Calculated properties

Q: What does r²SCAN give for Cu4CdCaO6 (space group Pmm2, No. 25) ((100) biaxial strain, ε = +3%) (remark: without LO-TO splitting)?
A: The highest Γ-point phonon frequency is 590 cm-1.

Q: What does r²SCAN give for Fr2Na3I2Cl3 (space group Cm)?
A: The formation energy per atom is -1.91 eV atom⁻¹.

Q: What does LDA give for CsNa2BN2 (space group I4/mmm) (remark: doubtful)?
A: The electron effective mass m* is 0.56 m_e.

Q: What does vdW-DF2 give for B2 FeCo (space group Pm-3m, No. 221)?
A: The net magnetization is 2.19 μB per atom.
Measurements on it find a saturation moment per atom of 2.4 μB (nearly complete atomic order).

Q: What does HSE give for orthorhombic SnAg3?
A: The V/N is 19.1 Å^3/atom.
In the lab, it shows a volume of 18.49 Å³/atom (diffraction).

Task: estimate the HSE result for NbLaBa2O6 (space group R-3, No. 148).
Answer: calculated bandgap 4.68 eV

Q: What does r2SCAN+D3(BJ) give for RuHfI6 (space group P-31m, No. 162) ((0001) biaxial strain, ε = +1.5%)?
A: The min. optical phonon freq. at Γ (imag. as negative) is -48.20 cm-1.

Task: estimate the r2SCAN+rVV10 result for Ge2P2Te5 (space group P-3m1, No. 164).
Answer: formation energy per atom 0.10 eV atom⁻¹

Q: What does HSE give for HgCd2MgS4 (space group I-42m, No. 121) ((001) biaxial strain, ε = +0.5%)?
A: The calculated minimum vertical band gap is 2.147 eV.

Task: estimate the PET-OMAD-S (machine-learned potential) result for Cu4CaP2 (space group R-3m, No. 166) ((0001) biaxial strain, ε = +1%).
Answer: strain energy Es 2.220 meV per atom and average of the two in-plane principal stresses (tension taken as positive) 2.441 GPa

Q: What does PET-OMat-S+D3(BJ) (machine-learned potential) give for Ca4AsBiO (space group I4mm)?
A: The isotropic shear modulus μ (Hill approximation) is 38.48 GPa, the aggregate Young's modulus Y (VRH) is 92.18 GPa, the second-order elastic constant C11 is 113.8 GPa, the second-order elastic constant C12 is 24.02 GPa, the second-order elastic constant C13 is 23.69 GPa and the second-order elastic constant C33 is 89.68 GPa.

Q: What does PET-MAD-S 1.6 (machine-learned potential) give for Pd4Te (space group P-421c, No. 114)?
A: The formation energy per atom is -0.17 eV atom⁻¹.